{"formula": "MnZnS₂", "sg": "P4̄m2", "case": "same cell size and shape as MnZnSe₂", "xc": "HSE06+BSE", "refractive index at λ = 589 nm from the Bethe–Salpeter equation": 2.521}
{"formula": "SrAgNiZn", "sg": "R3m", "xc": "MACE-MPA-0 (machine-learned potential)", "modulus of rigidity (Hill average) [GPa]": 15.25, "E_VRH [GPa]": 41.06, "C11 [GPa]": 100.0, "C12 [GPa]": 60.94, "C13 [GPa]": 13.01, "C33 [GPa]": 60.34}
{"formula": "Cu₂GaAl₂", "sg": "P3̄m1", "xc": "TM", "density of states within about 0.2 eV of the Fermi energy [states/eV per atom]": 0.286}
{"formula": "IrRh₃", "sg": "Cmmm", "xc": "vdW-DF3-opt2", "density of states within about 0.2 eV of the Fermi energy [states/eV per atom]": 1.254, "average band velocity magnitude at E_F [10⁵ m/s]": 5.148}
{"formula": "SnGe3", "sg": "P-4m2", "case": "-0.5% biaxial strain in the (001) plane", "xc": "r²SCAN", "cell length a [Å]": 4.149, "cell parameter along the c axis [Å]": 5.951, "ρ [g/cm3]": 5.457, "⟨d_NN⟩ [Å]": 2.524, "shortest bond length from Sn to its first coordination sphere [Å]": 2.615, "first-shell Sn bond distance (max.) [Å]": 2.615}
{"formula": "PbCl4", "sg": "C2/c", "case": "at 1.5 GPa", "xc": "LDA+SOC", "theoretical E_g [eV]": 1.24}
{"formula": "MgZn₂Se₃", "sg": "P6₃mc", "xc": "OFR2", "electron band mass [m_0]": 0.14}
{"formula": "ordered In₀.₂₅Al₀.₇₅Sb", "sg": "Cm", "xc": "PET-OMAD-S (machine-learned potential)", "average volume per atom [Å^3/atom]": 30.3}
{"formula": "MgWRu₂", "sg": "P4/mmm", "xc": "PET-OMat-S (machine-learned potential)", "average volume per atom [Å^3/atom]": 15.2}
{"formula": "LiCo2Si", "sg": "Fm-3m", "xc": "AM05", "min. optical phonon freq. at Γ (imag. as negative) [cm^-1]": 260.4}
{"formula": "ordered In₀.₅Al₀.₅N", "sg": "Pmn2₁", "case": "+1.6% strain along [010], no Poisson relaxation", "lab value": "In0.5Al0.5N (alloy, wurtzite, P63mc): optical gap 2.56 eV (film, sputtered on sapphire, degenerate n-type 10^20-10^21 cm-3, Burstein-Moss shifted)", "xc": "HSE06", "theoretical lowest direct band-gap energy E_dir [eV]": 2.095}
{"formula": "ordered ZnS₀.₂Te₀.₈", "sg": "Imm2", "xc": "r²SCAN", "static k value": 10.5}
{"formula": "Hf₂Ti₂N₄SO", "sg": "Amm2", "xc": "PBEsol", "formation energy per atom [eV/atom]": -1.74}
{"formula": "TaCu₃", "sg": "Pm3̄m", "xc": "LAK", "density of states within about 0.2 eV of the Fermi energy [states/eV per atom]": 1.355, "average band velocity magnitude at E_F [10⁵ m/s]": 2.565}
{"formula": "β-Nb2C", "sg": "P-31m", "lab value": "Nb2C (Mo2C type, hexagonal, P63/mmc): formation enthalpy -190 kJ/mol (298 K)", "xc": "r²SCAN", "formation energy per atom [eV/atom]": -0.61}
{"formula": "Li2GeSe3", "sg": "Imm2", "xc": "r²SCAN", "remark": "without LO-TO splitting", "highest phonon wavenumber at q = 0 (without LO–TO splitting) [cm^-1]": 363}
{"formula": "Zn3In2O6", "sg": "R3m", "case": "+1.5% biaxial strain in the (0001) plane", "xc": "r²SCAN", "min. optical phonon freq. at Γ (imag. as negative) [cm^-1]": 55.63}
{"formula": "B20 RuGe", "sg": "P2₁3", "lab value": "band gap 0.15 eV (B20 cubic, ceramic, electrical resistivity)", "xc": "WC", "remark": "doubtful: the gap is so narrow that the bands may be crossed or inverted", "theoretical lowest direct band-gap energy E_dir [eV]": 0.241}
{"formula": "In6N2PAs3", "sg": "P3m1", "xc": "rev-vdW-DF2", "density of states within about 0.4 eV of the Fermi energy [states/eV per atom]": 0.104}
{"formula": "VPt₃Zn₂", "sg": "P4/mmm", "xc": "PET-OMat-S (machine-learned potential)", "C44 [GPa]": 81.56, "ν (Hill average)": 0.324, "longitudinal wave speed c_L in a polycrystal [km s⁻¹]": 4.404, "shear sound speed (polycrystalline) [km s⁻¹]": 2.249, "Debye characteristic temperature from elastic data [K]": 307.4}
{"formula": "YSc₃In₂N₆", "sg": "P3m1", "xc": "PBEsol", "theoretical lowest direct band-gap energy E_dir [eV]": 0.912}
{"formula": "Ti₂TaGe₂Si₄", "sg": "C222", "xc": "HSE06", "average volume per atom [Å^3/atom]": 14.6}
{"formula": "VWS₂Te₂", "sg": "P3m1", "xc": "r²SCAN", "remark": "doubtful: it includes the strain energy of another functional's geometry", "formation energy per atom [eV/atom]": -0.56}
{"formula": "Pb₇SSe₅Te", "sg": "R3m", "xc": "PBEsol", "theoretical lowest direct band-gap energy E_dir [eV]": 0.245}
{"formula": "Sr2GeO4", "sg": "P21/m", "case": "at 6 GPa", "xc": "r2SCAN+D3(BJ)-ATM", "theoretical lowest direct band-gap energy E_dir [eV]": 4.800}
{"formula": "KGaC₂O₆", "sg": "R3̄", "xc": "PBEsol", "min. optical phonon freq. at Γ (imag. as negative) [cm^-1]": 115.5, "average ε_∞": 2.798, "polarization-averaged long-wavelength refractive index": 1.673, "linear birefringence (e-ray index minus o-ray index)": -0.245}
{"formula": "CuGe₂Te₃", "sg": "Imm2", "xc": "PET-OMat-S (machine-learned potential)", "modulus of rigidity (Hill average) [GPa]": 16.57, "E_VRH [GPa]": 44.12, "ν (Hill average)": 0.331, "longitudinal wave speed c_L in a polycrystal [km s⁻¹]": 3.211, "shear sound speed (polycrystalline) [km s⁻¹]": 1.613, "Debye characteristic temperature from elastic data [K]": 182.5}
{"formula": "Sc2InAlN4", "sg": "Pm", "xc": "PBEsol", "min. optical phonon freq. at Γ (imag. as negative) [cm^-1]": 113.3}
{"formula": "MnPtAg", "sg": "I4mm", "xc": "RPA@PBEsol", "remark": "doubtful: it includes the strain energy of another functional's geometry", "formation energy per atom [eV/atom]": -0.19}
{"formula": "BaZn₂SiSn", "sg": "I4mm", "case": "same cell size and shape as BaZn₂AlSn", "xc": "r2SCAN+SOC", "density of states within about 0.2 eV of the Fermi energy [states/eV per atom]": 0.209}
{"formula": "Cu₃BiTe₄", "sg": "C2/m", "xc": "r2SCAN+SOC", "density of states within about 0.2 eV of the Fermi energy [states/eV per atom]": 0.397}
{"formula": "Sn₄Te₅", "sg": "I4/m", "xc": "mBEEF", "average volume per atom [Å^3/atom]": 32.7}